ZnMnGe2O6 (C2/c) / r2SCAN+U / net spin moment 0.00 Bohr magnetons per atom
monoclinic zirconia, bismuth-for-zirconium substitution / r2SCAN, against HSE06's band edges / position of the defect's donor level below E_CBM 3.24 eV / acceptor ionization energy 1.97 eV / ionisation energy of the defect's deepest level with respect to the closer band edge 1.97 eV
TlBi24Ga7O48 (Cm) / r2SCANh / volume 15.5 Å^3/atom
MnRhGe (Pnma) / r²SCAN / crystal density 8.57 g/cm³ / decomposition energy (negative if stable) 23 meV per atom / atomization energy per atom 4.69 eV per atom / density of states at the Fermi level 0.26 per eV per atom
NaTa3O8 (Ibam) / r²SCAN / crystal density 8.71 g/cm³ / decomposition energy (negative if stable) 7 meV per atom / atomization energy per atom 6.96 eV per atom
Hf3Zr2Ga3 (10-12) surface (P63/mcm) / r²SCAN / fluorine adsorption energy calculated with the r²SCAN functional -2.796 eV
AgZn2InS4 (I-42m) / r²SCAN / enthalpy of formation -0.76 eV per atom
6H-Ba3InRu2O9 (0001) surface / r²SCAN / specific surface energy 0.97 J/m2
Pd5PtSi (P4/mmm) / r²SCAN / modulus of rigidity 60 GPa / Young's modulus 164 GPa
BaZn2O3 (Immm) / r²SCAN / calculated bandgap energy 2.02 eV
hcp thulium (0001) surface (P63/mmc) / r²SCAN / specific surface energy 1.22 J/m2
Pd4Au3Zn (I4/mmm) / r²SCAN / volume 15.7 Å^3/atom
LiCr2B6 (P6/mmm) / r²SCAN / crystal density 4.13 g/cm³ / decomposition energy (negative if stable) -26 meV per atom / atomization energy per atom 5.44 eV per atom / density of states at the Fermi level 0.15 per eV per atom
Sc5SiS4 (I4/m), oxygen interstitial defect / r²SCAN / O binding energy (one added atom) 2.97 eV / ΔV_rel(O_i) 14.5 Å^3 / change in the cell's net magnetic moment due to a single oxygen interstitial 0.00 μ_B
Pd12Au6Sn (32-51) surface (R-3) / r²SCAN / specific surface energy 1.30 J/m2
beta-magnesium molybdate / G0W0 from r2SCAN (with r2SCAN's spin-orbit coupling added) / lowest direct bandgap relative to the fundamental bandgap (one-shot GW with spin-orbit interaction) 0.04 eV
Gd2OsAg (P4/mmm), helium interstitial defect / r²SCAN / He binding energy (one added atom) -1.68 eV / ΔV_rel(He_i) 11.4 Å^3 / change in the cell's net magnetic moment due to a single helium interstitial -0.40 μ_B
Y5Si4 (P21/c), (011) surface / r²SCAN / specific surface energy 1.21 J/m2
Li4TeO5 (P-1) / r²SCAN / volume 9.1 Å^3/atom; vs expt.: volume = 9.12 Å³/atom (diffraction)
HgBiSb (C2/m) / HSE / calculated bandgap energy 0.00 eV
Sr4Pd5Zn3 (P-6m2) / revTPSS / crystal density 6.41 g/cm³ / density of states at the Fermi level 0.44 per eV per atom
YAlSe3 (010) surface (Cmc21) / band alignment in G0W0 (on r2SCAN's bands) / G0W0 ionization potential 7.63 eV / electron affinity χ of the lowest-energy surface from G_0W_0 4.26 eV
LaZn3Ge (I4mm) / r²SCAN / crystal density 7.02 g/cm³ / decomposition energy (negative if stable) -11 meV per atom / density of states at the Fermi level 0.26 per eV per atom
L12 Pt3Ag (Pm-3m) / r²SCAN / B0 223 GPa
Nb4N5 (I4/m), Tc in dilute solid solution / r²SCAN / enthalpy of solution of Tc substituting for Nb 0.05 eV / Nb-site substitutional solution enthalpy of Tc at solute saturation 0.32 eV / volume change per Tc atom substituting for Nb -1.3 Å^3 / binding energy between a vacancy and substitutional technetium on the niobium site 0.21 eV
HoRhO3 (Pnma), (121) surface / r²SCAN / specific surface energy 1.85 J/m2
Nb11W5 (Pm-3m), (221) surface / r²SCAN / specific surface energy 2.83 J/m2
K2Zn3Te4 (123) surface (Ibam) / r2SCAN+rVV10 / specific surface energy 0.32 J/m2
NdOSe (Cmce) / r2SCAN+D4 / modulus of rigidity 47 GPa / Young's modulus 121 GPa
Ba3Sr4O7 (R-3m) / r²SCAN / calculated smallest direct gap 3.08 eV
Ag16Cd7SnSi8S32 (Cm) / HSEsol / calculated bandgap energy 2.04 eV
Sc5Hf5Si6 (Amm2) / r²SCAN (remark: 46% if the elements aren't told apart) / area fraction of the dominant facet family in the Wulff shape 31 %